Simulation summary

Q: What does r2SCAN+rVV10 give for CsYCd$_2$Te$_4$ (space group No. 12)?
A: The bulk modulus is 18 GPa.

Task: estimate the r2SCAN result for Ba$_2$MgNbO$_6$ (space group No. 225).
Answer: bulk modulus 126 GPa

Q: What does r2SCAN give for Mn$_2$Os$_3$C (space group No. 187)?
A: The bulk modulus is 235 GPa.

Task: estimate the r2SCAN+U result for CuTaO3 (space group R-3c).
Answer: bulk modulus 225 GPa

Task: estimate the r2SCAN result for FePd$_3$ (space group No. 194).
Answer: bulk modulus 185 GPa
Measurements on FePd3 (atomically ordered cubic (Cu3Au type), Pm-3m) find a bulk modulus of 183 GPa (high-pressure powder neutron diffraction).

Task: estimate the r2SCAN+rVV10 result for RuSiSe (space group P21/c).
Answer: bulk modulus 157 GPa

Task: estimate the PBEsol result for Cu$_2$MgGeO$_4$ (space group No. 10).
Answer: bulk modulus 149 GPa

Task: estimate the r2SCAN result for K7Pd6(Se2)3(BF4)Se6 (space group R3m).
Answer: bulk modulus 31 GPa

Task: estimate the r2SCAN+rVV10 result for AgAlGeSe$_4$ (space group No. 82).
Answer: bulk modulus 40 GPa

Q: What does r2SCAN give for Cu$_3$GeSe$_4$ (space group No. 121)?
A: The bulk modulus is 72 GPa.

Q: What does r2SCAN give for W5B4C3 (space group P-6m2)?
A: The bulk modulus is 365 GPa.

Task: estimate the r2SCAN result for BaCo$_2$Al$_9$ (space group No. 191).
Answer: bulk modulus 90 GPa